r2SCAN+U gives Tb2Ni2O7 (space group No. 227) a modulus of elasticity in shear of 114 GPa and a Young modulus of 290 GPa.

r2SCAN gives ScHfN2 (space group No. 141) a mean atomic volume of 11.4 A^3/atom.

r2SCAN+rVV10 gives SiTeSe (space group No. 24) a formation enthalpy of -0.28 eV atom⁻¹.

r2SCAN gives CaDy3Ni6P6O2 (space group No. 51) a formation enthalpy of -1.51 eV atom⁻¹.

HSE06 gives ordered MgIn2GeAs0.5P3.5 (space group No. 8) a magnetic moment of 0.00 Bohr magnetons per atom.

r2SCAN predicts that Cu2AuNbTe4 (space group No. 111) has an electronic contribution to the dielectric constant from r2SCAN of 9.78.

HSE06 predicts that Li2BaNb4O8 (space group P21/m) has a calculated smallest direct gap of 1.66 eV and a calculated band-gap energy (incl. SOC) of 1.60 eV.

r2SCAN gives NaBa4Sc2B8O18Cl3 (space group No. 102) a maximum longitudinal piezoelectric constant e33 of 0.73 C/m2, a maximum longitudinal piezoelectric coefficient d33 of 9.5 pC/N, a maximum longitudinal piezoelectric voltage coefficient of 123.9 mV m/N, a maximum shear-mode piezoelectric charge coefficient of 11.1 pC/N, a hydrostatic piezoelectric coefficient dh of 3.1 pC/N and a maximum electromechanical coupling coefficient k_t² of 7.2 %.

Boltzmann equation in r2SCAN predicts that YF3 (space group No. 165) has a Wigner coherence term as a fraction of the total lattice thermal conductivity at 300 K (r2SCAN, Boltzmann transport) of 43.07 %, a highest-to-lowest directional ratio of lattice thermal conductivity κl at 300 K obtained by solving the BTE with r2SCAN force constants of 1.00, a lowest directional κL at 300 K (r2SCAN, phonon BTE) of 2.03 W/m·K, a mean relative spectral width of the phonon modes at 300 K from Boltzmann transport theory at the r²SCAN level of 6.54 % and a Tr(κL)/3 (r2SCAN, T = 300 K) of 2 W/m·K.

r2SCAN predicts that TlCuCd2Sb2Se4S2 (space group No. 121) has a bulk modulus B0 of 27 GPa.

G₀W₀@HSE06 with spin-orbit coupling gives LiAlTiSe4 (space group P2/m) a signed inversion gap at the G0W0 level (negative when bands are inverted) of 0.98 eV and a G₀W₀ margin of the topological class of 0.98 eV.

HSE06 predicts that La2Si2P5H (space group No. 4) has a calculated smallest direct gap of 1.14 eV.

HSE06 gives WB2P4 (space group No. 194) a calculated smallest direct gap of 1.09 eV and a calculated density of 5.78 g/cm³.

HSE06 gives PbCu2O2 (space group No. 15) (temperature: 300) a lattice thermal conductivity along the c axis at 300 K (BTE, HSE06) of 3.07 W/m·K.

r2SCAN gives CoBe4 (space group No. 87) (spin-orbit: if heavy) an electrical resistivity of a square nanowire 8 nm wide at 300 K (r2SCAN, with any SOC correction) of 41.3 μΩ·cm.

PBEsol predicts that the Sc2NiIn(111) surface (space group No. 225) (no spin) (remark: perhaps lowered by a distortion) has a surface formation energy of 1.22 J/m^2.

HSE06 gives Mg3Be12Al2N12 (space group No. 162) a calculated electronic band gap of 5.56 eV.

rev-vdW-DF2 gives SiP2S (space group No. 59) a mean atomic volume of 21.5 A^3/atom.

HSE06 predicts that SbSe (space group No. 11) has a calculated smallest direct gap of 0.64 eV.

r2SCAN+U gives Ag2Ni2Mn3FePd2(PO4)6 (space group No. 5) a modulus of elasticity in shear of 44 GPa and a Young modulus of 118 GPa.

r2SCAN+D4 gives Bi2Ge4Te5Se2 (space group No. 8) a calculated density of 6.57 g/cm³ and an energy relative to competing phases of 43 meV/atom.

r2SCAN gives MgNb2Ni3Sb4 (space group No. 122) a magnetic moment of 0.00 Bohr magnetons per atom.

r2SCAN gives the Sn3WO6(110) surface (space group No. 15) (remark: perhaps lowered by a distortion) a surface formation energy of 0.24 J/m^2.

r2SCAN+rVV10 gives PbZr4S7 (space group No. 166) a calculated density of 4.86 g/cm³, an energy relative to competing phases of 69 meV/atom, a cohesive energy of the solid of 5.67 eV atom⁻¹ and a total DOS at the Fermi energy of 0.38 per eV per atom.

r2SCAN predicts that ordered Ga1.25Al1.75O4 (space group No. 160) has a mean atomic volume of 10.8 A^3/atom.

r2SCAN+U predicts that Cs4CoTiO6 (space group Amm2) has a maximum local magnetic moment of 2.93 μB, a saturation magnetic polarisation Js of 0.00 T and a magnetic energy difference ΔE = E_other − EFM (lowest-energy other order) of -3 meV per magnetic atom.

r2SCAN predicts that the Sc3MnCo4Ru4Al4(100) surface (space group No. 215) has a surface formation energy of 2.11 J/m^2.

Boltzmann equation in r2SCAN gives PdF2-type CoF2 (temperature: 300) a r2SCAN average phonon linewidth-to-frequency ratio at 300 K of 3.2 % and a relative coherence contribution to the lattice thermal conductivity at 300 K (r2SCAN) of 10 %.

r2SCAN+rVV10 predicts that Na2ZnSnS4 (space group No. 7) (no spin) has a calculated density of 3.06 g/cm³ and a cohesive energy of the solid of 3.43 eV atom⁻¹.

r2SCAN predicts that U2Cr2C3 (space group No. 12) has a formation enthalpy of -0.25 eV atom⁻¹.

r2SCAN+rVV10 gives RhIrSe3 (space group No. 161) a magnetic moment of 0.00 Bohr magnetons per atom.

a Pourbaix diagram (r2SCAN, with tabulated energies of ions and oxides) predicts that Cu3GaS4 (space group No. 121) (pH: 7) has a Pourbaix decomposition energy at pH 7 and 0.2 V of 0.00 eV atom⁻¹, an atomic fraction lost to dissolution or gas evolution at pH 7 and 0.2 V (excluding O and H) of 0.00 % and a volume of oxygen-bearing solid decomposition products relative to the original volume at 0.2 V and pH 7 of 0.0.